First-principles data

TaSn2 (space group Fddd); DFT (PBEsol); average volume per atom 21.9 Å^3/atom [measured: volume 22.04 Å³/atom (diffraction)]
K5PtAuO2 (space group P4/mmm); DFT (PBEsol); ΔEf -0.72 eV atom⁻¹
trigonal Ca3Mg2Cu2As4 (space group P-3m1, trigonal); SevenNet-l3i5 (machine-learned potential); single-crystal elastic constant C44 30.57 GPa; VRH Poisson's ratio 0.263; isotropic aggregate VP 4.932 km/s; polycrystalline transverse sound velocity 2.796 km/s; Debye temperature from elastic wave velocities 332.6 K
tetragonal Y5CoAg4 (space group P4/mmm, tetragonal); DFT (PBEsol); average volume per atom 22.0 Å^3/atom
rhombohedral titanium diselenide (space group R3m, rhombohedral); rVV10; average volume per atom 22.7 Å^3/atom [measured: TiSe2 (P-3m1): volume 21.80 Å³/atom (diffraction)]
orthorhombic PuCoC2 (space group Amm2, orthorhombic), +2.25% (001) biaxial strain; CHGNet 0.3.0 (machine-learned potential); minimum optical phonon frequency ω_min at the Γ point (imaginary modes negative) 113.4 cm-1
tetragonal CoPd3Ge2Si2 (space group P4mm, tetragonal); DFT (PBEsol); theoretical density 8.632 g/cm³; average distance from each atom to its closest neighbor 2.413 Å; lattice constant a 3.322 Å; unit-cell edge length c 10.11 Å; average nearest-neighbor distance at the 10-coordinate Co site 2.608 Å
MgCu2F8 (space group I422); AK13; computed Eg^dir 1.600 eV
SiSe2 (space group C2221); HSE06 hybrid DFT; computed Eg^dir 2.897 eV
tetragonal RbCuMnTe2 (space group I-4m2, tetragonal), +2.4% [001] uniaxial strain; SCAN+rVV10; maximum spin magnetic moment on a single atom 4.285 Bohr magnetons; strain energy Es 1.849 meV per atom; tension-positive uniaxial stress 0.886 GPa
orthorhombic VMoPt14 (space group Imm2, orthorhombic); PET-OMat-S (machine-learned potential) (remark: without LO-TO splitting); top zone-centre optical mode 188 cm-1
rhombohedral Pb4PtS2Se3 (space group R3m, rhombohedral); PET-OMat-S (machine-learned potential); ΔEf -0.39 eV atom⁻¹
orthorhombic Y4AuAl3 (space group Pmm2, orthorhombic); PET-OMat-S (machine-learned potential); minimum optical phonon frequency ω_min at the Γ point (imaginary modes negative) 47.10 cm-1
triclinic Cd2Mg4Se3S3 (space group P1, triclinic); DFT (PBEsol); average electron effective mass 0.19 m_0
rhombohedral Fe7Mo6 (space group R-3m, rhombohedral); HSE06 hybrid DFT; density of states N(E) averaged over approximately EF ± 0.4 eV 0.555 states/eV per atom; spin polarisation in the vicinity of the Fermi level 0.70 %; maximum spin magnetic moment on a single atom 3.192 Bohr magnetons
rhombohedral LaFCl2 (space group R3m, rhombohedral), +0.5% [1-100] uniaxial strain; r²SCAN+D3(BJ); average volume per atom 23.8 Å^3/atom